## Ba3AlSe4Cl in Pnma
HSE results
calculated E_g: 3.78 eV

## BaAl2O4 in Ama2
HSE results
calculated E_g: 5.57 eV
measured: BaAl2O4 (P63): optical gap 6.5 eV (roughly, at 10 K, by ultraviolet excitation spectroscopy, on a powder)